Simulation summary

SrGa2 in I41/amd was studied in GGA-PBE, where its volume equals 26 Å³/atom.
Within r²SCAN, a sheet of GeSe (two layers, turned 180°, Ge over Ge) (remark: doubtful) is found to have an electron affinity of 4.5 eV.
Within HSE06@PBE, a sheet of InGaS2 (two layers, parallel, S over a hollow) (remark: doubtful) is found to have an electron affinity of 3.9 eV.
A 2D sheet of VTeSe was studied in HSE, where its net moment equals 0.3 μB/atom.
Within PET-OMat-S (machine-learned potential), wurtzite InSb in P6₃mc, #186 is found to have a volume of 37 Å³/atom. Measurements on InSb (F-43m) find a volume of 34.12 Å³/atom (diffraction).
A 2D sheet of Si₃H (bilayer, 180° twist, H on top of H) was studied in rev-vdW-DF2, where its lattice constant a equals 3.848 Å, its height between the outermost atoms equals 23.73 Å and its spacing of the two layers' centres equals 13.61 Å.
Within PBE+D3(BJ), a sheet of VS2 is found to have a work function of 5.9 eV.
Within r²SCAN, SiGeC6 in P-4m2 (1 + 1 superlattice) is found to have a volume of 8 Å³/atom.
In3GaTe2SeS in P3m1 (1 + 1 superlattice) was studied in r2SCAN+D3(BJ), where its volume equals 31 Å³/atom.
A 2D sheet of CdCl₂ was studied in HSE, where its ionization energy equals 8.9 eV.
tetragonal MgZnCd₂Te₄ in P-4m2, #115 (2/2 superlattice) was studied in PET-MAD-S 1.6 (machine-learned potential), where its volume equals 33 Å³/atom.
Within MS2, a 2D sheet of TiSe₂ is found to have a density of states within about 0.2 eV of the Fermi level of 0.255 states/eV per atom.
Within GGA-PBEsol, tetragonal MgCdO₂ in P-4m2, #115 is found to have an energy of formation of -1.8 eV/atom.
ZnCdHg2S4 in Pm (1 + 1 superlattice) was studied in Stillinger-Weber (force field), where its volume equals 24 Å³/atom.
CuAu-ordered Ga₂AsP was studied in GGA-PBE, where its lattice constant a equals 3.977 Å, its lattice constant c equals 5.624 Å, its density equals 4.580 g/cm³, its mean distance to the nearest neighbour equals 2.421 Å and its mean distance from Ga to its 4 nearest neighbours equals 2.436 Å.
Within optB88-vdW, ZrC in P63/mmc is found to have a density of states within about 0.4 eV of the Fermi level of 0.182 states/eV per atom.
hexagonal PdIr in P-6m2, #187 (1/1 superlattice) was studied in GGA-PBE, where its bulk modulus equals 254 GPa.
Within HSE06@PBE, BaSrO4 in P4/mmm (1 + 1 superlattice) is found to have a calculated band gap of 4.3 eV.
orthorhombic GeS₂ in Ibam, #72 was studied in r2SCAN+D3(BJ), where its density equals 2.930 g/cm³, its mean distance to the nearest neighbour equals 2.227 Å, its lattice constant a equals 5.939 Å, its lattice constant b equals 8.915 Å, its lattice constant c equals 5.855 Å and its mean distance from Ge to its 4 nearest neighbours equals 2.227 Å. In experiments on GeS2 (orthorhombic, Fdd2), the density is 2.94 g/cm³ (single crystal).
Within SCAN, hexagonal TaNbN₂ in P-6m2, #187 is found to have a density of states within about 0.4 eV of the Fermi level of 0.078 states/eV per atom.
orthorhombic InAlP₂ in Pmc2₁, #26 was studied in HSE06@PBE, where its calculated band gap equals 2.2 eV. In the lab, Al0.5In0.5P (alloy, F-43m) shows a smallest direct gap of 2.61 eV (film, 6e+17 carriers per cm³, p-type cladding layer in laser structure, photoreflectance).
Within rSCAN, WMoP2As2 in Cm is found to have a density of states within about 0.4 eV of the Fermi level of 0.201 states/eV per atom.
monoclinic TaNbMo₂S₈ in Pm, #6 (2/2 superlattice) was studied in rVV10, where its density of states within about 0.4 eV of the Fermi level equals 0.541 states/eV per atom.
cubic Ta₂WCo in Fm-3m, #225 was studied in MACE-MPA-0 (machine-learned potential), where its shear modulus (Hill average) equals 84.79 GPa, its Young's modulus (Hill average) equals 228.5 GPa, its elastic constant C11 equals 368.3 GPa, its elastic constant C12 equals 190.4 GPa, its elastic constant C44 equals 82.14 GPa and its highest zone-centre vibration of the computed cell equals 197.3 cm⁻¹.
A 2D sheet of Bi₂Te₃ (bilayer, 0° twist, Te atop Te) was studied in DFT-LDA, where its calculated smallest direct gap equals 0.845 eV.
Within GGA-PBE, monoclinic Zn₄S₃Se in Cm, #8 is found to have a hole mass (harmonic mean over directions) of 0.344 m_e.
Within GGA-PBE, Cu4CoNiSn2 in C2/m (2 + 2 superlattice) is found to have an energy of formation of 0.0 eV/atom.
Within WC, β-W-type InNb₃ (remark: doubtful: it includes the strain energy of another functional's geometry) is found to have an energy of formation of 0.0 eV/atom.
A sheet of Sb2SSeTe (two layers, parallel, Te over Sb) was studied in HSE03 (remark: doubtful), where its electron affinity equals 5.6 eV.
A 2D sheet of InTe (bilayer, 180° twist, Te on top of Te) was studied in HSE, where its electron affinity equals 3.7 eV.
Within MACE-MPA-0 (machine-learned potential), cubic LaTiO₃ in Pm-3m, #221 is found to have a volume of 12 Å³/atom. As measured, it has a volume of 12.05 Å³/atom (diffraction).
A 2D sheet of Ce₂TeI₂ was studied in LDA (VWN), where its net moment equals 0.5 μB/atom.